DFT results

| Crystal | Symmetry | Case | experiment | Method | Remark | Result |
|---|---|---|---|---|---|---|
| TiNbSn2As2 | P4mm | - | - | revTPSS | - | electronic DOS in a window of about ±0.2 eV centered on the Fermi energy 0.332 states/eV per atom |
| SrTiO3 (STO) | R3c | - | SrTiO3 (Pm-3m): volume 11.91 Å³/atom (diffraction) | LDA | - | cell volume per atom 11.5 Å³ per atom |
| C2H9N4Se4P | Cc | - | - | HSE06+D3(BJ) | doubtful: it includes the strain energy of another functional's geometry | enthalpy of formation -0.17 eV per atom |
| CuSO4 (copper(II) sulfate) | C2/c | - | - | HSE06 | - | computed energy band gap 3.64 eV |
| Cs2InBiI6 | R3 | sheared by +1.5% between the [1-100] and [0001] axes | - | PBEsol | doubtful: the cells may differ in a second way, such as a distortion that only some of them made, so their differences needn't come from the stated change | reciprocal of the direction-averaged inverse hole effective mass 0.061 m_0; elastic strain energy -1.004 meV per atom; shearing stress -0.106 GPa |
| Sc2RuPt | Fm-3m | - | - | r²SCAN | - | enthalpy of formation -1.04 eV per atom |
| ZnSc2SnO6 | R3 | - | - | PBEsol | without LO-TO splitting | highest phonon wavenumber at q = 0 (without LO–TO splitting) 632 1/cm |
| RbKOsO2F4 | Cm | external pressure of 4 GPa | - | SevenNet-l3i5 (machine-learned potential) | - | cell volume per atom 14.6 Å³ per atom |